Calculated properties

2H-TaS2 (space group P63/mmc) by AM05 (remark: doubtful: it includes the strain energy of another functional's geometry) → formation energy -1.03 eV/atom; vs observed: formation enthalpy -354 kJ/mol (powder, Kubaschewski's thermochemical tables)
ZrRuN2 (space group R-3m), (11-20) surface, 10.0 Å film by PET-OMat-S (machine-learned potential) → surface energy 2.41 J/m2
anatase-type zirconia (space group #141), (110) surface plane, 7.0 Å slab by MACE-MPA-0 (machine-learned potential) → surface energy 1.45 J/m2; vs observed: ZrO2 (monoclinic, P21/c): mean surface energy 1.9 J/m² (surface enthalpy, derived from experimental data)
trigonal NbReSi (space group #157), Sb_Si (6-fold site), site fraction 1/9 by optB88-vdW → density of states within about 0.4 eV of the Fermi level 0.500 states/eV per atom
AgCuIn4 (space group I422), (100) surface, 13.8 Å film by vdW-DF2 → work function 3.94 eV
orthorhombic PtSi (space group Pnma), (100) surface, 16.8 Å film by DFT-LDA (remark: doubtful: it includes the strain energy of another functional's geometry) → surface energy 1.85 J/m2
monoclinic H4MgZnO4 (space group #12) by PBE+D3(BJ) (remark: doubtful) → hole mass (harmonic mean over directions) 1.346 m_e
Al3N2P (space group P3m1), Sc substituting for Al (site 3 of 6), 1 in 18 by PET-OMat-S (machine-learned potential) → substitution energy -1.18 eV
YSc2InN4 (space group I-4m2), (100) surface, 6.9 Å film by PW91 (remark: doubtful: it includes the strain energy of another functional's geometry) → surface energy 0.97 J/m2
rutile tungsten dioxide (space group #136), (001) surface plane, 4.1 Å slab by GGA-PBE → computed band gap 0.00 eV
PbSn3O4 (space group Amm2), sheet, 1 layer by r²SCAN+rVV10 (remark: doubtful) → electron affinity 2.80 eV
monoclinic GeSi2N4 (space group #6) by GGA-PBEsol → computed widest gap near the Fermi level 3.534 eV, computed gap between filled and empty levels 3.534 eV
orthorhombic hafnium silicate (HfSiO4) (space group #65), (010) surface plane, 9.8 Å slab by GGA-PBEsol → electron affinity 5.83 eV
wurtzite GaP (space group P63mc), neutral P vacancy, 36-atom cell, Ga-rich by GGA-PBE → formation energy 2.51 eV
CoSi2, (111) film, about 12 Å thick by GGA-PBEsol → density of states within about 0.2 eV of the Fermi level 0.518 states/eV per atom
tetragonal Y2Sc2InN5 (space group #139), (110) surface plane, 9.5 Å slab by r²SCAN+rVV10 (remark: doubtful: it includes the strain energy of another functional's geometry) → surface energy 1.25 J/m2
HfTi3, (0001) film, ≈9 Å thick, Hf → Al substitution at the outermost Hf sites by DFT-LDA → computed band gap 0.00 eV
Ta2Te3S (space group P3m1) by r2SCAN meta-GGA (remark: doubtful: it includes the strain energy of another functional's geometry) → formation energy -0.54 eV/atom
monoclinic Cu2AgTeS3Cl (space group #8) by AM05 → hole mass (harmonic mean over directions) 0.908 m_e, energy of mixing from Cu3TeS3Cl and Ag3TeS3Cl in the R3m structure -2.384 meV/atom
CsSb2Se4 (space group P-1), neutral Sb vacancy (5-fold site), 28-atom cell, from the pure elements by PET-OMAD-S (machine-learned potential) → formation energy 1.73 eV
rhombohedral Sc2InAlO6 (space group #146), Mo_In, site fraction 1/4 by GGA-PBE → substitution energy 0.43 eV
Cu2ZnSnSe4 (space group I-42m), neutral O interstitial, 32-atom cell by GGA-PBE → computed gap between filled and empty levels 0.000 eV
monoclinic zinc metastannate (ZnSnO3) (space group #12), N_O (next to 2 Sn and 1 Zn), doped with 8.33% nitrogen by GGA-PBEsol → computed widest gap near the Fermi level 0.311 eV, computed gap between filled and empty levels 0.311 eV; vs observed: undoped ZnSnO3 (R-3): band gap 3.7 eV (powder, optical absorption)
potassium (K), (001) film, ≈8 Å thick, K → Li substitution at the outermost K sites by rSCAN → work function 2.84 eV